Simulation summary

| formula | space group | case | functional | remark | calculated band gap [eV] | experimental value |
|---|---|---|---|---|---|---|
| ordered AlTe0.5Se0.25S0.25 | No. 156 | keeping the Ga4Te2SeS lattice | PBE+D3(BJ) | - | 0.7 | - |
| cadmium telluride | - | uniaxially strained by +3.6% along [001] | WC | - | 0.6 | unstrained CdTe (F-43m): band gap = 1.4 eV (298 K, direct) |
| ordered ScIn0.5Al0.5O3 | No. 146 | - | HSE | - | 5.4 | - |
| TiTaS2Te2 | - | 2D form | GGA-PBE | - | 0.0 | - |
| vanadium diselenide | No. 164 | - | PBE+D2 | not the ground state | 0.0 | - |
| ordered SnS1.75Se0.25 | No. 6 | - | HSE06@PBE | - | 1.5 | - |
| ordered InP0.875As0.125 | No. 146 | uniaxially strained by -3.6% along [0001] | PBE0@PBE | doubtful: the step to a band edge, which was taken from another method's bands, may not hold here | 0.4 | - |
| CsTlBr2 | P-3m1 | - | GGA-PBEsol | - | 2.9 | - |
| α-quartz silicon dioxide | - | - | HSE | - | 7.6 | band gap = 9.0 eV (quartz, approximate) |
| sodium niobium oxide | No. 160 | - | PBE0 | - | 4.6 | NaNbO3 (Pbcm): band gap = 3.4 eV (photoconductivity) |
| ordered LiZnP0.5As0.5 | No. 160 | (0001) plane strained biaxially by +2.4% | HSE06@PBE | - | 1.4 | - |
| tellurium | No. 123 | - | revPBE+SOC | - | 0.0 | Te (P3121): band gap = 0.34 eV (crystalline Te) |
| CrMnAs2 | No. 26 | - | SCAN | - | 0.0 | - |
| V3Sb2 | No. 166 | - | r²SCAN+rVV10 | - | 0.0 | band gap = 0 eV (a metal, no gap) |
| silicon carbide | No. 156 | - | HSEsol | - | 2.6 | SiC (8-layer polytype, P63mc): band gap = 2.8 eV (optical) |
| VTiCN | R3m | - | r²SCAN | - | 0.0 | - |
| FeB-type HfSi | Pnma | +1% uniaxial strain along [100] | LAK | - | 0.0 | - |
| SnHf3O8 | No. 12 | - | GGA-PBE | - | 2.6 | - |
| SrCaTi2O6 | I-42m | - | HSE | - | 3.8 | - |
| wurtzite boron nitride | - | (10-10) plane strained biaxially by -1% | HSE | - | 6.5 | unstrained BN (hexagonal, P63/mmc): band gap = 5.97 eV (single crystal) |
| Mo2SSe2Te | P3m1 | P3m1 order with 27% unlike pairs | SCAN | - | 0.2 | - |
| BeCdNI | No. 156 | at a pressure of 5 GPa | DFT-LDA | - | 0.8 | - |
| copper iodide | - | 2D form, uniaxial strain of +1.5% in the sheet plane, transverse to the shortest primitive vector | GGA-PBE | - | 2.1 | - |
| BiSbGa2Te6 | Pm | -0.75% uniaxial strain along [010] | vdW-DF-cx | - | 0.0 | - |